ordered SnS1.25Te0.75 in #156 by HSE06+D3(BJ) => calculated band gap 0.00 eV
TiPH in F-43m by BLYP => lowest optical phonon at the zone centre (negative if imaginary) -456.9 cm⁻¹
ordered Cd0.8Hg0.2Se0.2Te0.8 in #82 by MACE-MPA-0 (machine-learned potential) => energy of formation -0.46 eV/atom
Sc2SnSi3O11 in #1 by PBEsol => calculated band gap 3.53 eV
HfIrCu2 in P4/mmm by PET-OMAD-S (machine-learned potential) (remark: without LO-TO splitting) => top optical phonon 216 cm-1
Rh3Al5 in #187 by r2SCAN => energy of formation -0.62 eV/atom
Ca2Co4B4ON in Cmmm by r2SCAN => lattice constant a 4.879 Å, lattice constant b 10.32 Å, lattice constant c 4.878 Å, density 5.263 g/cm³, mean distance to the nearest neighbour 1.828 Å, shortest distance from O to its first shell of neighbours 1.563 Å
MoPdGeSi in #31 by HISS => density of states within about 0.2 eV of the Fermi level 0.382 states/eV per atom
Hf2PdCu3 in #99 by AM05 (remark: doubtful: it includes the strain energy of another functional's geometry) => energy of formation -0.32 eV/atom
MgYCo4 in #216 by BEEF-vdW (remark: without LO-TO splitting) => top optical phonon 278 cm-1
AuAg2Sn in #123 by PBEsol => lattice constant a 4.127 Å, lattice constant c 4.286 Å, density 12.09 g/cm³, mean distance to the nearest neighbour 2.918 Å
AgSiP in #160 by r2SCAN => volume 20.6 Å³/atom
CuIn in #194, -1.5% uniaxial strain along [1-100] by r2SCAN => lattice constant a 4.141 Å, density 7.986 g/cm³, mean distance to the nearest neighbour 2.584 Å, longest distance from Cu to its first shell of neighbours 2.705 Å, mean transverse strain 0.617 %
MgHfPd2 in #65 by r2SCAN+rVV10 => volume 17.2 Å³/atom
Sn3SSe5 in #156 by r2SCAN+D3(BJ) => calculated band gap 0.94 eV; vs measured: Sn3SSe5 (alloy, P-3m1): optical gap = 1.41 eV (300 K, piezoreflectance)
Hf3S4Te2 in #12, -1% biaxial strain in the (100) plane by rVV10 => longest distance from Hf to its first shell of neighbours 2.884 Å, strain normal to the (100) plane 1.103 %
Ga3PO7 in #160 by HSE06 => calculated band gap 5.45 eV
La2PSe in P4/mmm, on the lattice of La2AsSe by PBEsol => resistivity from phonons at 300 K (in the basal plane) 19.80 μΩ cm, resistivity from phonons at 300 K (along c) 19.92 μΩ cm, electron-phonon coupling constant λ 0.245, electrons' mean free path at 300 K 10.27 nm
Ru2IrNi2Al5 in #99 by PET-OMat-S (machine-learned potential) => lowest optical phonon at the zone centre (negative if imaginary) 73.95 cm⁻¹
Na2MgSnSe4 in #82 by PET-OMAD-S (machine-learned potential) (remark: doubtful: it relaxed to a cell whose proportions differ from the given one's by over 8%; without LO-TO splitting) => top optical phonon 298 cm-1
HfSn2 in #140 by HSE06 => lowest optical phonon at the zone centre (negative if imaginary) 56.72 cm⁻¹
CoNi2Cd3 in #123, on the lattice of CoNi2Ga3 by PET-OMat-S (machine-learned potential) => lowest optical phonon at the zone centre (negative if imaginary) 134.4 cm⁻¹
Ba4MgAl in #123, on the lattice of Ba4MgIn by r2SCAN => density of states within about 0.2 eV of the Fermi level 0.807 states/eV per atom
HfVW2 in #216 by rSCAN => density of states within about 0.2 eV of the Fermi level 1.195 states/eV per atom, mean Fermi velocity 4.763 10⁵ m/s
MnFe in #65 by r2SCAN => net moment 3.26 μB/atom
Ru3Rh2Al5 in #10 by MACE-MPA-0 (machine-learned potential) => volume 13.6 Å³/atom
rhombohedral AlF3 by HSE06+BSE => binding energy of the lowest direct exciton 1.862 eV, energy of the lowest bright exciton 9.164 eV, refractive index at 589 nm with excitons 1.384; vs measured: refractive index = 1.35 (at 500 nm)
V2CoC in #160 by MS2 => density of states within about 0.2 eV of the Fermi level 0.837 states/eV per atom, mean Fermi velocity 1.728 10⁵ m/s, spin polarisation near the Fermi level -27.13 %, largest spin moment on one atom 1.450 μB
tetragonal SrHfO3 in I4/mcm, -0.75% biaxial strain in the (110) plane by optB88-vdW => energy relative to the unstrained cell 1.865 meV/atom, mean in-plane stress, positive in tension -2.948 GPa
ordered CsCdBr0.5Cl2.5 in #8 by PET-MAD-S 1.6 (machine-learned potential) => bulk modulus 27 GPa
Pt3Au2 in #166 by MACE-MPA-0 (machine-learned potential) => bulk modulus 205 GPa
B5P3AsSb in R3m, +3.6% shear strain between [1-100] and [0001] by HSE06 => calculated band gap 0.55 eV